Computed values

rev-vdW-DF2 run on La2CoAlO6 (P4/mmm, tetragonal) finished: calculated density = 7.000 g cm⁻³, average nearest-neighbor distance = 2.049 Å, unit cell dimension a = 3.792 Å, lattice parameter c = 7.584 Å, average distance from the La site to its 4 nearest neighbors = 2.661 Å
RPBE run on In2PbHfO4 (P-3m1, trigonal) finished: density of electronic states g(E) within roughly 0.2 eV on either side of the Fermi level = 0.272 states/eV per atom
LDA run on ScIn2GaN4 (C2/m, monoclinic) finished: CBM effective mass = 0.13 m0
PBEsol run on TiNbGe2 (R-3m) finished: calculated density = 6.920 g cm⁻³, average nearest-neighbor distance = 2.568 Å, unit cell dimension a = 3.625 Å, lattice parameter c = 18.10 Å, average distance from the Ge site to its 6 nearest neighbors = 2.580 Å
HSEsol run on strontium titanium trioxide (Amm2, orthorhombic), with the lattice vectors of BaTiO3 finished: calculated lowest direct bandgap = 4.511 eV; vs experiment: unstrained SrTiO3 (cubic perovskite, Pm-3m): smallest direct gap = 3.75 eV (Γ-Γ)
PET-OMat-S+D3(BJ) (machine-learned potential) run on dibismuth tritelluride, atomically thin sheet, -1% in-plane biaxial strain (remark: without LO-TO splitting) finished: highest optical phonon frequency at Γ = 152 cm-1
LDA run on VPtNi (Pmmm, orthorhombic), (001) plane strained biaxially by +3%, remaining dimensions unchanged finished: density of electronic states g(E) within roughly 0.2 eV on either side of the Fermi level = 0.905 states/eV per atom
SCAN run on MnBi2Te4, sheet, +3% biaxial strain in its plane finished: EA = 4.6 eV
MACE-MPA-0 (machine-learned potential) run on ordered Sn0.25Si0.75O2 (P-4, tetragonal) finished: elastic constant C11 = 69.57 GPa, elastic constant C12 = -15.19 GPa, elastic constant C13 = 23.67 GPa, elastic constant C33 = 79.87 GPa, elastic constant C44 = -88.20 GPa
PBE run on InGaNAs (Pm, monoclinic), (001) in-plane biaxial strain of -0.5% finished: largest In–ligand distance in the first coordination shell = 2.472 Å, lattice strain perpendicular to the (001) planes = 0.288 %
PBE+D3(BJ) run on TiSnS2Se2 (P2/m), -2% biaxial strain in the (100) plane finished: density of electronic states g(E) within roughly 0.2 eV on either side of the Fermi level = 0.204 states/eV per atom, ΔE vs. the undeformed cell = 6.436 meV per atom, average of the two in-plane principal stresses (tension taken as positive) = -2.373 GPa
PBE run on Ba3ZrHf2O9 (Cmmm, orthorhombic) finished: calculated E_g = 3.4 eV
HSE06@PBE run on zabuyelite (dilithium carbonate) (C2/c, monoclinic), (100) in-plane biaxial strain of -1.5% finished: calculated E_g = 7.2 eV; vs experiment: unstrained Li2CO3 (C2/c): optical gap = 7.5 eV (roughly, between 7.1 and 7.6 eV by the onset's assumed shape, at 295 K, by reflection electron energy loss spectroscopy)
rev-vdW-DF2 run on rhombohedral Pb3P2O8, (11-20) plane strained biaxially by +3%, remaining dimensions unchanged finished: ΔE vs. the undeformed cell = 7.171 meV per atom, average of the two in-plane principal stresses (tension taken as positive) = 2.420 GPa
GW (G0W0 from PBE) run on Cd2ZnSe3 (P3m1, trigonal) finished: calculated E_g = 1.4 eV; vs experiment: Cd2ZnSe3 (alloy, P63mc): band gap = 1.99 eV (295 K, photoluminescence)
PBE run on LaBiAl2O6 (I-42m, tetragonal), (001) in-plane biaxial strain of -0.75% finished: unit cell dimension a = 5.330 Å, lattice parameter c = 7.734 Å, calculated density = 7.524 g cm⁻³, average nearest-neighbor distance = 2.032 Å, shortest Bi nearest-neighbour distance = 2.474 Å, largest Bi–ligand distance in the first coordination shell = 2.941 Å
r2SCAN run on InNaO (P4222, tetragonal) finished: formation enthalpy = -0.9 eV atom⁻¹
revTPSS run on Hf3Co4Ni2Si6 (F222, orthorhombic), (001) plane strained biaxially by +1%, remaining dimensions unchanged finished: density of electronic states g(E) within roughly 0.4 eV on either side of the Fermi level = 0.625 states/eV per atom
MACE-MPA-0 (machine-learned potential) run on TaLi2 (Cmmm) (remark: without LO-TO splitting) finished: highest optical phonon frequency at Γ = 361 cm-1
r2SCAN+D3(BJ) run on Zn4SiGe3N8 (P1), +2.4% uniaxial strain along [010] finished: hole eff. mass (directional harmonic avg.) = 0.985 m0, ΔE vs. the undeformed cell = 4.078 meV per atom, applied uniaxial stress (σ > 0 for tension) = 4.772 GPa
PBE0@PBE run on Mg2ZnO3 (Immm, orthorhombic), (010) in-plane biaxial strain of -0.8% finished: calculated lowest direct bandgap = 6.044 eV
GW (G0W0 from PBE) run on Mg3ZnO4 (Pmmm), -2% uniaxial strain along [100] finished: calculated lowest direct bandgap = 5.733 eV
GLLB-SC run on Be3Zn3S4Se2 (Cm, monoclinic) finished: calculated lowest direct bandgap = 4.479 eV
PBEsol run on ordered Ge0.25Si0.75O2 (Immm, orthorhombic), (001) in-plane biaxial strain of -1.5% finished: unit cell dimension a = 5.390 Å, b-axis lattice constant = 5.900 Å, lattice parameter c = 6.066 Å, calculated density = 4.904 g cm⁻³, average nearest-neighbor distance = 1.763 Å, shortest Ge nearest-neighbour distance = 1.834 Å
LDA run on HfTiV2O8 (Imm2, orthorhombic), (001) in-plane biaxial strain of -0.8% finished: unit cell dimension a = 6.375 Å, b-axis lattice constant = 6.444 Å, lattice parameter c = 5.932 Å, calculated density = 6.218 g cm⁻³, average nearest-neighbor distance = 1.881 Å, shortest V nearest-neighbour distance = 1.852 Å
WC run on BaSr2Ti3O9 (P4/mmm, tetragonal), (001) in-plane biaxial strain of -0.8% finished: calculated E_g = 1.8 eV
PBEsol run on ordered W0.5Mo0.5Se2, atomically thin sheet, +2.25% in-plane uniaxial strain perpendicular to the shortest lattice vector finished: calculated lowest direct bandgap = 1.388 eV
RPBE run on titanium (Im-3m, cubic) finished: density of electronic states g(E) within roughly 0.2 eV on either side of the Fermi level = 2.417 states/eV per atom, mean Fermi speed = 2.806 10⁵ m/s
LDA run on zirconium(IV) carbide (Fm-3m, cubic), with the lattice vectors of TaC finished: density of electronic states g(E) within roughly 0.2 eV on either side of the Fermi level = 0.134 states/eV per atom
rSCAN run on TiIrSi4 (Amm2, orthorhombic) finished: density of electronic states g(E) within roughly 0.2 eV on either side of the Fermi level = 0.429 states/eV per atom
PBEsol run on AgGaSeTe (P3m1, trigonal), uniaxially strained by -2.4% along [0001], zero transverse strain finished: density of electronic states g(E) within roughly 0.2 eV on either side of the Fermi level = 0.351 states/eV per atom, mean Fermi speed = 6.583 10⁵ m/s, applied uniaxial stress (σ > 0 for tension) = -2.920 GPa
optB88-vdW run on Pt10In2CS (Pmmm, orthorhombic) (remark: doubtful: it includes the strain energy of another functional's geometry) finished: formation enthalpy = 0.0 eV atom⁻¹